[r2SCAN] Nb6Hg6O19Se2 (space group I41/amd, No. 141): volume per atom = 13.9 Å^3/atom
[PBE] magnesium chloride (MgCl2) (space group R-3m, No. 166): volume per atom = 26.4 Å^3/atom; vs lab value: MgCl2 (P-3m1): volume = 22.68 Å³/atom (diffraction)
[r2SCAN] Al3Cs (space group I-4m2, No. 119): volume per atom = 28.0 Å^3/atom
[r2SCAN] Ag2BaS2 (space group P-3m1, No. 164): volume per atom = 24.1 Å^3/atom; vs lab value: volume = 23.97 Å³/atom (diffraction)
[r²SCAN+rVV10] HgNa2I4 (space group I-42m, No. 121): volume per atom = 40.1 Å^3/atom
[r2SCAN] MoRaO4 (space group I41/amd, No. 141): volume per atom = 20.4 Å^3/atom
[rev-vdW-DF2] PdSiSe3 (space group C2/m, No. 12): volume per atom = 23.9 Å^3/atom
[r2SCAN] Mo7V5P4 (space group C2, No. 5): volume per atom = 13.8 Å^3/atom
[r2SCAN] HgB2Te4 (space group I-4): volume per atom = 26.2 Å^3/atom
[r2SCAN] Nb3Th2KO12 (space group C2/c, No. 15): volume per atom = 13.9 Å^3/atom
[r²SCAN+D4] tellurium-I: volume per atom = 32.1 Å^3/atom; vs lab value: volume = 33.99 Å³/atom (diffraction)
[r2SCAN] PbCa2Sb2 (space group P-3m1, No. 164): volume per atom = 33.3 Å^3/atom
[r²SCAN+rVV10] Sn3Se2Br2 (space group R-3m, No. 166): volume per atom = 29.7 Å^3/atom
[rev-vdW-DF2] NH4In2I3 (space group Amm2, No. 38): volume per atom = 24.9 Å^3/atom
[r2SCAN] Ac2Cu (space group R-3m): volume per atom = 35.9 Å^3/atom
[r2SCAN] MnLiS2 (space group I41/amd, No. 141): volume per atom = 16.1 Å^3/atom
[PBE0] AgNbO3 (space group R-3): volume per atom = 13.7 Å^3/atom; vs lab value: AgNbO3 (Pbcm): volume = 12.15 Å³/atom (292 K, diffraction)
[r2SCAN] SnTaSc (space group I4/mmm, No. 139): volume per atom = 21.5 Å^3/atom
[r²SCAN+rVV10] pyrochlore Ta2Hg2O7: volume per atom = 13.0 Å^3/atom
[r²SCAN+rVV10] Pd5GaI2 (space group I4/mmm): volume per atom = 20.4 Å^3/atom
[PBEsol] BaDyS2 (space group Fd-3m): volume per atom = 24.8 Å^3/atom
[r2SCAN] Cu2SnS3 (space group Cc): volume per atom = 20.0 Å^3/atom; vs lab value: volume = 20.06 Å³/atom (293 K, diffraction)
[r²SCAN+rVV10] RbSb3Te5 (space group Pnma): volume per atom = 36.2 Å^3/atom
[r²SCAN+rVV10] calcium iodide (CaI2) (space group Pbcn, No. 60): volume per atom = 40.4 Å^3/atom